First-principles data

| Crystal | Space group | System | Functional | Remark | net magnetization [μB/atom] | lab value |
|---|---|---|---|---|---|---|
| trigonal CrHfAs2 | P-3m1 | (0001)-plane biaxial strain: +2% | N12 | - | 0.00 | - |
| VF2Cl2 | P2/c | - | HISS | - | 0.20 | - |
| cubic FeGaSi | F-43m | with the lattice vectors of FeGaGe | r²SCAN-L | doubtful: the cells may be in different spin or electronic states, so their differences needn't come from the stated change | 0.56 | - |
| trigonal Mn5Ge | P-3m1 | - | r2SCAN meta-GGA | - | 3.07 | - |
| Fe3Ge | Pm-3m | - | LDA+SOC | - | 1.56 | saturation moment per atom 1.65 μB (cubic L1_2 (ε1), 0 K) |
| monoclinic MnFe2Pt3 | P2/m | with the lattice vectors of MnFe2Ni3 | DFT (PBEsol) | doubtful | 0.37 | - |
| cubic MnFeNiGa | F-43m | - | r2SCAN meta-GGA | - | 1.04 | saturation moment per atom 0.8625 μB (5 K, SQUID magnetometry) |
| orthorhombic MnRu2Bi | Immm | - | DFT (PBEsol) | - | 1.01 | - |